Crystal; Space group; Case; experiment; Method; Remark; Result
Pd4Cu3Ga; #139; neutral C_i, 32-atom cell; -; HSE06; -; D(E) averaged from about 0.4 eV below to about 0.4 eV above EF 0.261 states/eV per atom
Ti3MoC3; #63; Si_C (site 2 of 2), 1 in 12; -; r²SCAN; -; D(E) averaged from about 0.4 eV below to about 0.4 eV above EF 0.356 states/eV per atom
TiV2Ru; #216; neutral antisite vanadium on the ruthenium sublattice, 32-atom cell; -; HSEsol; -; D(E) averaged from about 0.4 eV below to about 0.4 eV above EF 0.942 states/eV per atom
Ta; Im-3m; -; volume 18.06 Å³/atom (diffraction); SevenNet-0 (machine-learned potential); -; average volume per atom 18.3 A^3/atom
LaMoO4; C2/c; -; -; HSE06; doubtful: it includes the strain energy of another functional's geometry; ΔEf -2.71 eV atom⁻¹
Ca2GaBi4; #139; neutral Ca_Bi, 28-atom cell, from the pure elements; -; PBEsol; doubtful; E_form -0.16 eV
Pd5Ag3; Fmmm; (110) surface, 6.8 Å film; -; PBEsol; doubtful; D(E) averaged from about 0.2 eV below to about 0.2 eV above EF 0.995 states/eV per atom
Ti8Ga4CN3; #164; Al_Ga (site 1 of 2), 25% Al; -; PBEsol; -; D(E) averaged from about 0.4 eV below to about 0.4 eV above EF 0.422 states/eV per atom
Ga2SeS; -; two-dimensional (2D) nanosheet; -; r²SCAN; -; "cell length a 3.679 Å; lattice constant b 6.363 Å; ⟨dNN⟩ 2.368 Å; thickness excluding van der Waals radii 4.835 Å; Se–neighbour distance averaged over the 3 closest atoms 2.451 Å"
elemental bismuth (Bi); #194; (10-11) surface plane, 7.7 Å film; -; r²SCAN; -; "⟨dNN⟩ 2.983 Å; film thickness t from the outermost nuclear positions 5.979 Å; shortest nearest-neighbor distance 2.947 Å"
In3Al3GaP2As5; #8; -; -; r2SCAN+D3(BJ)-ATM; -; ΔEf -0.48 eV atom⁻¹
AgCuIn2Te4; I-42m; (100) surface, 6.3 Å film; -; PBEsol; -; calculated minimum vertical band gap 0.440 eV